{"formula": "V3GeN", "sg": "Cmcm", "xc": "DFT-PBEsol", "magnetization M [μB/atom]": 0.0}
{"formula": "ScHf3N", "sg": "Pmn2_1", "case": "Pr at infinite dilution", "xc": "DFT (r2SCAN)", "solution energy of Pr [eV]": 1.25, "dissolution energy of praseodymium at saturation [eV]": 1.25, "lattice volume change per dissolved praseodymium atom [Å3]": 8.6}
{"formula": "Cu8CoMn7O16", "sg": "P-1", "xc": "r²SCAN+U", "mean atomic volume [Å³ per atom]": 11}
{"formula": "BiNiSe(100) surface", "sg": "P2_13", "xc": "DFT (r2SCAN)", "r2SCAN-calculated energy of nondissociative adsorption of H2O [eV]": -0.33}
{"formula": "YAgTe2", "sg": "Cm", "xc": "r²SCAN+rVV10", "mean atomic volume [Å³ per atom]": 31}
{"formula": "V2AlC MAX phase", "sg": "P6_3/mmc", "observed": "shear modulus = 116 GPa (polycrystal, ultrasonic speeds of sound), Young's modulus = 283 GPa (211 MAX phase)", "xc": "DFT (r2SCAN)", "elastic shear modulus [GPa]": 139, "elastic modulus [GPa]": 333}
{"formula": "MnCr2O8", "sg": "P-3", "xc": "r²SCAN+rVV10", "sliding energy barrier [meV/Å^2]": 8.20}
{"formula": "Ag2CuPS4(110) surface", "sg": "I-4", "xc": "DFT (r2SCAN)", "γ_surf [J/m²]": 0.4}
{"formula": "Y2Mo4O15(100) surface", "sg": "P2_1/c", "xc": "the study of adsorption in HSE06+D4 (starting from r²SCAN's structures)", "E_ads of OH (HSE06+D4) [eV]": 1.92}
{"formula": "ZnSn2O5", "sg": "Cmcm", "xc": "hybrid DFT (HSE06)", "calculated VBM–CBM gap [eV]": 2.8}
{"formula": "Mg16NS15(100) surface", "sg": "Fmm2", "xc": "DFT (r2SCAN)", "γ_surf [J/m²]": 0.7}
{"formula": "BeGa2SiN4(102) surface", "sg": "I-4", "xc": "DFT (r2SCAN)", "γ_surf [J/m²]": 2.3}